Computed values

orthorhombic InLaO3 [Pnma, No. 62]; HSE06 hybrid DFT; average volume per atom: 14.0 Å³/atom; vs measured: volume = 13.97 Å³/atom (295 K, diffraction)
GdScS3 [Pnma]; vdW-DF2; average volume per atom: 23.1 Å³/atom; vs measured: volume = 21.24 Å³/atom (diffraction)
perovskite CoKF3; revPBE; average volume per atom: 14.6 Å³/atom; vs measured: volume = 13.49 Å³/atom (diffraction)
tetragonal SrO2 [I4/mmm, No. 139]; HSE06 hybrid DFT; average volume per atom: 14.0 Å³/atom; vs measured: volume = 13.76 Å³/atom (diffraction)
α-Co [P63/mmc, No. 194]; r²SCAN+D3; average volume per atom: 10.5 Å³/atom; vs measured: volume = 11.07 Å³/atom (diffraction)
AlTi4N3 [P63/mmc]; DFT (PBE); average volume per atom: 11.4 Å³/atom; vs measured: volume = 11.33 Å³/atom (diffraction)
orthorhombic PbSrO3 [Pnma, No. 62]; r2SCAN meta-GGA; average volume per atom: 14.8 Å³/atom; vs measured: volume = 14.54 Å³/atom (diffraction)
calcite CaCO3; revPBE; average volume per atom: 13.1 Å³/atom; vs measured: volume = 12.14 Å³/atom (diffraction)